Simulation summary

Compound & Symmetry & System & Theory & Remark & Result & measured \\
\hline
YSc₂AlN₄ & I4/mmm & - & PET-OMAD-S (machine-learned potential) & - & formation energy -1.69 eV per atom & - \\
wurtzite InP & P6₃mc & - & HSE & - & calculated band gap 1.10 eV & InP (P63mc): band gap = 1.42 eV (nanostructure, 300 K, photoluminescence) \\
Ga₂AlBN₄ & Pm & - & GGA-PBE & doubtful: it includes the strain energy of another functional's geometry & formation energy -0.60 eV per atom & - \\
zincblende MgSe & - & - & r²SCAN & - & calculated smallest direct gap 3.338 eV & band gap = 4.05 eV (zinc blende, 300 K) \\
antiperovskite Co₃ZnN & - & ferromagnetic (111) sheets with alternating magnetization & RPBE & - & density of states within about 0.4 eV of the Fermi level 1.100 states/eV per atom; largest spin moment on one atom 0.504 μB & - \\
RbI & Fm3̄m & keeping the KI lattice & HSE06@PBE & - & calculated band gap 5.03 eV & unstrained RbI (rocksalt, Fm-3m): band gap = 6.1 eV \\
ordered Zr₀.₅Ti₀.₅Si & Cmmm & - & GGA-PBE & doubtful & mean Fermi velocity 3.601 10⁵ m/s & - \\
ordered In₀.₅Ga₀.₅Se₀.₅Te₀.₅ & R3m & +3% biaxial strain in (0001), no Poisson relaxation & PET-OMAD-S+D3(BJ) (machine-learned potential) & without LO-TO splitting & highest zone-center phonon 244 cm⁻¹ & - \\
NiWO₄ & P2/c & under uniaxial strain of +2.4% in the [100] direction, other dimensions fixed & GGA-PBE & - & mean distance to the nearest neighbour 1.904 Å; shortest distance from Ni to its first shell of neighbours 2.067 Å; longest distance from Ni to its first shell of neighbours 2.100 Å & - \\
BaGeCO & P3m1 & keeping the PbGeCO lattice & r2SCAN+rVV10 & - & density of states within about 0.2 eV of the Fermi level 1.007 states/eV per atom; mean Fermi velocity 2.161 10⁵ m/s & - \\
MgCdNF & P3m1 & under biaxial strain of +1.5% in the (0001) plane & PET-OMat-S (machine-learned potential) & - & lowest optical phonon at the zone centre (negative if imaginary) 76.08 cm⁻¹ & - \\
TeMoO₆ & P4/mbm & under 5 GPa & LDA & doubtful & electron effective mass 0.17 electron masses & - \\